Task: estimate the HSE06+D3 result for ScHIBr (space group Cmc2$_{1}$, #36).
Answer: calculated energy band gap 3.07 eV

Q: What does an optimally tuned hybrid with spin-orbit coupling give for ZrCuCsS$_{3}$ (space group Cmcm, #63)?
A: The calculated energy band gap is 1.70 eV.
Experiment gives ZrCuCsS3 (Cmcm) a band gap of 1.42 eV (diffuse reflectance).

Task: estimate the an optimally tuned hybrid result for orthorhombic SiP (space group Cmc2$_{1}$, #36).
Answer: calculated energy band gap 1.98 eV
Experimentally, SiP (Cmc21) has a band gap of 1.71 eV.

Q: What does DD-RSH-CAM with spin-orbit coupling give for CaGa2Se2Br2 (space group P3m1)?
A: The calculated energy band gap is 2.57 eV.